formula; symmetry; case; functional; remark; result; experimental value
Y2Zn3Al; Cm, no. 8; -; PET-OMAD-S (machine-learned potential); -; bulk modulus 73 GPa; -
SrMg2P2; P-3m1, no. 164; +2.4% uniaxial strain along [0001], other dimensions held; DFT-LDA; -; "energy difference ΔE with respect to the unstrained lattice 4.208 meV/atom; applied uniaxial stress (σ > 0 for tension) 2.466 GPa"; -
Ra2SrSeS2; C2/c; -; DFT (PBEsol); -; "shear modulus (VRH average) 24.13 GPa; E_Hill 60.91 GPa; frequency of the highest optical mode at Γ in the computed cell 218.0 cm-1; mixing energy relative to Ra2SrS3 and Ra2SrSe3 in the Immm structure 5.706 meV/atom; Poisson's ratio ν_H in the Hill approximation 0.262; longitudinal sound speed in the polycrystalline material 3.630 km s⁻¹"; -
In2Au2Sn; P-3m1, no. 164; -; HISS+SOC; doubtful; D(E) averaged from about 0.2 eV below to about 0.2 eV above E_F 0.322 states/eV per atom; -
LaCoSi3; Fmm2, no. 42; -; HISS; -; D(E) averaged from about 0.4 eV below to about 0.4 eV above E_F 0.245 states/eV per atom; -
MgCuZn; I4mm, no. 107; -; HSE06 hybrid DFT; -; calculated band gap 0.0 eV; -
GeZr2O6; Cm, no. 8; -; DFT (PBEsol); -; E_form -2.8 eV atom⁻¹; -
BaCuGe; P63/mmc; -; PET-MAD-S 1.6 (machine-learned potential); without LO-TO splitting; highest-frequency Γ mode without LO–TO splitting 175 cm-1; -
ordered Mg0.5Cd0.5S; Pc, no. 7; -; r2SCAN meta-GGA; -; E_form -1.2 eV atom⁻¹; -
Ga2AlP3; P3m1, no. 156; on the lattice of Ga2AlAs3; HSE06 hybrid DFT; -; calculated band gap 1.8 eV; -
LaPtZn; P63/mmc, no. 194; -; r2SCAN meta-GGA; doubtful; D(E) averaged from about 0.2 eV below to about 0.2 eV above E_F 0.612 states/eV per atom; -
Cd4SSeTe2; R3m, no. 160; -; PET-MAD-S 1.6 (machine-learned potential); -; bulk modulus 44 GPa; -
Zn3Al; C2/m, no. 12; +1% biaxial strain in the (010) plane; HISS; doubtful: the k-mesh, or the interpolation on it, may be too coarse; V/N 15 Å³ per atom; -
BaYAgSTe2; Cmcm; -; r2SCAN meta-GGA; -; bulk modulus 45 GPa; -
rock-salt LiBr; Fm-3m; -; GW (G0W0 from PBEsol); -; calculated band gap 7.2 eV; band gap 7.6 eV (rock salt, mostly low-temperature values)
fcc Ru; -; -; r2SCAN+rVV10; -; V/N 13 Å³ per atom; Ru (P63/mmc): volume 13.55 Å³/atom (diffraction)
GaSb3Se3Te3; Pm; -; DFT-LDA; without LO-TO splitting; highest-frequency Γ mode without LO–TO splitting 194 cm-1; -
SrGaH5; P21; -; GW (G0W0 from r2SCAN); -; calculated band gap 4.9 eV; -
In3Al2AsSb4; R3m, no. 160; -; PET-OMat-S (machine-learned potential); -; lowest zone-centre optic mode frequency (negative when imaginary) 26.14 cm-1; -
HfW4VN6; P3m1, no. 156; -; r2SCAN meta-GGA; "not the ground state; doubtful"; E_form -0.4 eV atom⁻¹; -
Ag2FeSiS4; Fmm2, no. 42; -; MACE-MPA-0 (machine-learned potential); -; "shear modulus (VRH average) 15.20 GPa; E_Hill 42.08 GPa; frequency of the highest optical mode at Γ in the computed cell 435.9 cm-1; Poisson's ratio ν_H in the Hill approximation 0.384; longitudinal sound speed in the polycrystalline material 4.378 km s⁻¹; speed of sound (shear waves, polycrystal) 1.903 km s⁻¹"; -
Hf3Co4Zn; R-3m; -; r2SCAN meta-GGA; -; "D(E) averaged from about 0.2 eV below to about 0.2 eV above E_F 0.354 states/eV per atom; near-E_F spin polarization 51.42 %; maximum local spin moment 1.103 μ_B"; -
ZrHf2Ru; P4mm, no. 99; on the lattice of ZrTa2Ru; r2SCAN meta-GGA; -; "D(E) averaged from about 0.2 eV below to about 0.2 eV above E_F 0.942 states/eV per atom; mean Fermi velocity ⟨v_F⟩ 4.074 10⁵ m/s; direction-averaged Drude plasma frequency 5.209 eV; Drude ħω_p (ab-plane component) 5.567 eV; ω_p ∥ c 4.404 eV; ρ × λ (directional average) 8.461 10⁻¹⁶ Ω m²"; -
HfVTi2N4; I4/mmm, no. 139; -; PET-OMAD-S (machine-learned potential); not the ground state; lowest zone-centre optic mode frequency (negative when imaginary) -95.34 cm-1; -
hexagonal TaB2; -; -; DFT (PBEsol); without LO-TO splitting; highest-frequency Γ mode without LO–TO splitting 818 cm-1; -
pyrochlore Lu2Ti2O7; -; at 6 GPa; MACE-MPA-0 (machine-learned potential); -; V/N 11 Å³ per atom; -
CdY2Ag; P4/mmm, no. 123; -; PET-OMat-S (machine-learned potential); without LO-TO splitting; highest-frequency Γ mode without LO–TO splitting 139 cm-1; -
Tl2MnSnS4; I-42m; -; r2SCAN meta-GGA; -; E_form -0.7 eV atom⁻¹; -
LiCuSc2Se4; I-42m; +1.8% shear strain between [100] and [001]; DFT (PBEsol); without LO-TO splitting; highest-frequency Γ mode without LO–TO splitting 324 cm-1; -
Cu4TiTe4; I-42m, no. 121; at 8 GPa; r2SCAN meta-GGA; -; "unit cell dimension a 5.728 Å; lattice constant c 11.73 Å; density 7.011 g cm⁻³; mean nearest-neighbour distance 2.503 Å; min. Cu–1NN distance 2.482 Å; longest Cu bond length in the first coordination shell 2.754 Å"; -
In2Ga2PAs3; P3m1; at 6 GPa; r2SCAN meta-GGA; -; lowest zone-centre optic mode frequency (negative when imaginary) 36.39 cm-1; -
ScAlSn; I4/mmm, no. 139; -; DFT-LDA; -; V/N 20 Å³ per atom; -